Computed values

When KNO₂ (space group Imm2) is calculated with PBEsol+D3, the lowest zone-center optical phonon frequency (negative if imaginary) is 99.46 1/cm.
When L12 Fe₃Ge (uniaxial [110] strain of -1.5%) is calculated with GGA-PBEsol, the density of electronic states g(E) within roughly 0.2 eV on either side of the Fermi level is 0.762 states/eV per atom, the average electron speed at the Fermi level is 2.375 10⁵ m/s, the spin polarisation in the vicinity of the Fermi level is -62.17 %, the largest single-site spin moment (m_max) is 2.120 μ_B, the energy difference ΔE with respect to the unstrained lattice is 1.831 meV/atom and the uniaxial stress (tension positive) is -3.403 GPa. As measured, unstrained Fe3Ge (Pm-3m) has an ordered moment of 2.2 μB (for Fe, magnetization and Mossbauer spectroscopy).
We ran GGA-PBEsol on Zn₇S₄Se₃ (space group R3m) ((0001) biaxial strain, ε = +1.6%) and found that its electron effective mass is 0.13 m_0.
When HfPt₃Si₄ (space group Pm) (uniaxial [100] strain of +2.4%) is calculated with r²SCAN, the maximum distance from Si to its first-shell neighbors is 2.874 Å and the average strain perpendicular to the loading direction is -0.906 %.
We ran HSE on a sheet of MoSe₂ and found that its calculated energy band gap is 0.0 eV.
We ran HSE06@PBE on ordered In₀.₅Ga₀.₂₅Al₀.₂₅N (space group I-42m) and found that its calculated minimum direct band gap is 1.668 eV.
When a sheet of GaTe (uniaxially strained in-plane by +2%, normal to a shortest lattice vector) is calculated with GGA-PBEsol (remark: without LO-TO splitting), the highest-frequency Γ mode without LO–TO splitting is 286 1/cm.
When ordered Sc₀.₅In₀.₅N (space group R-3m) is calculated with GGA-PBE, the direction-averaged hole mass m_h (harmonic mean) is 0.418 m_0.